| compound | symmetry | case | method | volume [Å³ per atom] | observed |
|---|---|---|---|---|---|
| PtPdGe2 | Pmn21 | - | PET-OMat-S (machine-learned potential) | 16.8 | - |
| AgAlO2 | P63/mmc | +1% biaxial strain in the (0001) plane | PBE+D3(BJ) | 11.4 | unstrained AgAlO2 (P63/mmc): volume = 11.09 Å³/atom (diffraction) |
| Mo4Se7Te | Pm | - | PBE+D3(BJ) | 20.2 | - |
| As3 Ga2 In1 | I-4m2, no. 119 | - | MACE-MPA-0+D3(BJ) (machine-learned potential) | 24.8 | - |